DFT results

crystal; space group; case; experiment; method; remark; calculated band gap [eV]
B2CaRu3; P6/mmm, hexagonal; at the lattice parameters of CaCo3B2; -; r²SCAN; -; 0.00
ordered BaTe0.75Se0.25; Pm-3m, cubic; -; -; r2SCAN+D3(BJ); -; 2.04
Al2As3Ga; I-4m2, tetragonal; -2% [001] uniaxial strain; -; PBE0; doubtful: the k-mesh, or the interpolation on it, may be too coarse; 2.54
GeRu4Zr3; Im-3m, cubic; -; -; HSE06; -; 0.00
CdF6Pb; R-3, rhombohedral; -; -; HSE06; -; 4.30
InAl3N4; Amm2; -1.6% uniaxial strain along [100]; -; B1WC; -; 3.06
HfS2; R-3m, rhombohedral; +0.5% [0001] uniaxial strain; unstrained HfS2 (C6): band gap 1.96 eV (indirect); PBE0; doubtful: the step to a band edge, which was taken from another method's bands, may not hold here; 2.70
CdS6Zn5; R3m, rhombohedral; -; -; HSE06; -; 2.77
BeGa2N4Si; I-42m, tetragonal; at the lattice parameters of BeAl2SiN4; -; revM11; -; 10.20
AlOSc2Ti; P4/mmm, tetragonal; -; -; HSE06; -; 0.00
CN2Zn; I-42d, tetragonal; -1.5% [110] uniaxial strain; unstrained CN2Zn (I-42d): band gap 4.32 eV (indirect gap); vdW-DF2; -; 3.09
MgAg4Zn2Ga; P4/mmm; -; -; r²SCAN; -; 0.00
Ag2BGaO4; I-4, tetragonal; +1.5% equibiaxial strain in (001); -; mBJ; -; 1.94
CdMgSSe; Pmm2, orthorhombic; +0.8% equibiaxial strain in (010); -; HSE06; -; 2.65
NiSn; P63/mmc; on the lattice of PtSn; -; PBEsol+DMFT; -; 0.00
I2NaTl; R3m, rhombohedral; -; -; WC; -; 2.45